Calculated properties

* LaLuCO [R3m], uniaxial strain ∥ [0001]: +3%: DFT-PBEsol lowest q = 0 optical phonon frequency ν_opt (minus sign if imaginary) 74.71 cm^-1
* AlCNi3 [Pm-3m]: MACE-MPA-0 (machine-learned potential) bulk modulus B 185 GPa
* CaCN2 [R-3m], -1% biaxial strain in the (0001) plane: DFT-PBEsol directionally averaged hole effective mass (harmonic mean) 0.810 m₀, E(ε) − E(0) 1.149 meV per atom, average of the two in-plane principal stresses (tension taken as positive) -1.127 GPa
* Bi4AsO4I [C2/m]: DFT-PBEsol E_form -0.91 eV atom⁻¹
* B3 zinc(II) oxide: PET-OMat-S+D3(BJ) (machine-learned potential) volume 12.1 A^3/atom; vs experimental value: ZnO (P63mc): volume 11.90 Å³/atom (293 K, diffraction)
* CoNiGe2 [Pmc21], biaxially strained by -0.75% in the (100) plane: DFT-PBE volume 13.4 A^3/atom
* Pb2ZrTiO6 (lead zirconate titanate 50/50) [P4mm], +2.4% equibiaxial strain in (001), other strain components zero: GLLB-SC directionally averaged hole effective mass (harmonic mean) 0.729 m₀
* Si4C3Ge [Amm2]: rev-vdW-DF2 calculated bandgap energy 0.00 eV
* HgPbSTe [R3m]: PET-OMAD-S (machine-learned potential) volume 26.3 A^3/atom
* PdIrGe [P63/mmc], 8 GPa: DFT-PBE average DOS within approximately ±0.2 eV of the Fermi level 0.511 states/eV per atom
* half-Heusler ScPtSb: DFT-PBE calculated bandgap energy 0.64 eV
* CoHgAsBr [P3m1]: DFT-PBE (remark: doubtful) average DOS within approximately ±0.2 eV of the Fermi level 0.455 states/eV per atom
* NbTaSi2 [P4/mmm]: PET-OMat-S (machine-learned potential) volume 17.2 A^3/atom
* SiGe [Pmm2]: DFT (LDA) unit-cell parameter a 3.906 Å, cell parameter along the b axis 11.71 Å, length of lattice vector c 5.495 Å, ρ 3.993 g/cm³, nearest-neighbor distance averaged over all atoms 2.369 Å, shortest Ge nearest-neighbour distance 2.382 Å
* Ag3Bi [Pm-3m]: optB88-vdW average DOS within approximately ±0.2 eV of the Fermi level 0.309 states/eV per atom
* Sc2GeSiO7 [Cm]: DFT-PBE volume 12.3 A^3/atom
* matlockite-type bismuthyl chloride, 4 GPa: PET-OMat-S+D3(BJ) (machine-learned potential) lowest q = 0 optical phonon frequency ν_opt (minus sign if imaginary) 79.16 cm^-1
* Hf4Ti2C3N3 [Pm]: DFT-PBEsol (remark: doubtful: it includes the strain energy of another functional's geometry) E_form -1.44 eV atom⁻¹
* In2SeS [P-3m1], +1% biaxial strain in the (0001) plane: PBEsol+D3(BJ) volume 26.7 A^3/atom
* MgCuO2 [P-6m2]: MACE-MPA-0 (machine-learned potential) elastic stiffness constant C11 143.2 GPa, elastic stiffness constant C12 153.4 GPa, elastic stiffness constant C13 105.0 GPa, elastic stiffness constant C33 260.5 GPa, elastic stiffness constant C44 68.76 GPa
* CuAu-ordered InGaSb2 [P-4m2], +3.6% shear strain between [110] and [001]: DFT-PBE lowest q = 0 optical phonon frequency ν_opt (minus sign if imaginary) 44.13 cm^-1
* TiMoN2 [P3m1]: DFT-r2SCAN (remark: doubtful: it includes the strain energy of another functional's geometry) E_form -0.94 eV atom⁻¹
* ZrVN2 [P-6m2]: DFT-PBE lowest q = 0 optical phonon frequency ν_opt (minus sign if imaginary) 166.3 cm^-1
* WMoNi2 [Pmm2], biaxially strained by +0.8% in the (100) plane: LAK volume 13.6 A^3/atom
* CdCl2 (cadmium(II) chloride) [R-3m], uniaxial strain ∥ [1-100]: +0.75%: DFT (LDA) lowest q = 0 optical phonon frequency ν_opt (minus sign if imaginary) 143.4 cm^-1
* Cd2Zn6S5Se3 [P3m1]: PET-OMat-S (machine-learned potential) volume 22.9 A^3/atom
* dhcp Pd [P63/mmc]: DFT-PBEsol average DOS within approximately ±0.2 eV of the Fermi level 2.192 states/eV per atom, Fermi-surface average of vF 2.376 10⁵ m/s, ΔE relative to I4/mmm -27.71 meV per atom
* Sn2SeTe [Amm2]: PBE0 (remark: doubtful) calculated direct band gap 1.244 eV
* Cd7HgTe8 [Cm]: DFT-PBEsol unit-cell parameter a 15.05 Å, cell parameter along the b axis 9.174 Å, length of lattice vector c 7.944 Å, ρ 6.080 g/cm³, nearest-neighbor distance averaged over all atoms 2.811 Å, angle β between the conventional lattice vectors a and c 90.00 degrees
* AgP2BiS6, nanosheet, at the lattice parameters of AgP2BiSe6: DFT-PBE vertical height h between the lowest and highest atoms 3.461 Å, mean first-shell distance at the S site 2.058 Å
* CoPdPAs [Pmm2]: DFT-PBEsol average DOS within approximately ±0.2 eV of the Fermi level 0.618 states/eV per atom
* Ga3AlO6 [Cm], +1% equibiaxial strain in (100), other strain components zero: PBE+SOC directionally averaged hole effective mass (harmonic mean) 3.760 m₀